{"formula": "LiSi8BO18", "sg": "P1", "xc": "DFT-r2SCAN", "E_f [eV per atom]": -2.90}
{"formula": "MgPd2Ga2Sn", "sg": "R3m", "xc": "DFT (LDA)", "E_f [eV per atom]": -0.47}
{"formula": "ThP2", "sg": "P4/nmm", "xc": "r2SCAN+rVV10", "E_f [eV per atom]": -1.18}
{"formula": "BGa2In2Pt6", "sg": "R-3m", "xc": "DFT-r2SCAN", "E_f [eV per atom]": -0.47}
{"formula": "rock-salt zirconium monophosphide", "xc": "DFT-r2SCAN", "E_f [eV per atom]": -1.51}
{"formula": "Au2Cu2Sr3", "sg": "Immm", "xc": "DFT-PBE", "E_f [eV per atom]": -0.48}
{"formula": "LaNi4Cu", "sg": "P-6m2", "xc": "DFT-r2SCAN", "E_f [eV per atom]": -0.22, "expt.": "LaNi4Cu (P6/mmm): formation enthalpy -143.1 kJ/mol, or -0.2472 eV/atom (298 K)"}
{"formula": "B5Os4", "sg": "P-6m2", "xc": "DFT-r2SCAN", "E_f [eV per atom]": -0.28}
{"formula": "maleevite (B2BaO8Si2)", "xc": "DFT-r2SCAN", "E_f [eV per atom]": -3.00}
{"formula": "RbCdBr3 (rubidium cadmium bromide)", "sg": "Pnma", "xc": "r2SCAN+rVV10", "E_f [eV per atom]": -1.46, "expt.": "formation enthalpy -727 kJ/mol (by solution calorimetry)"}
{"formula": "Ag2Al2Ba", "sg": "I4/mmm", "xc": "DFT-PBE", "E_f [eV per atom]": -0.23}
{"formula": "OsTcZr2", "sg": "Fm-3m", "xc": "DFT-r2SCAN", "E_f [eV per atom]": -0.56}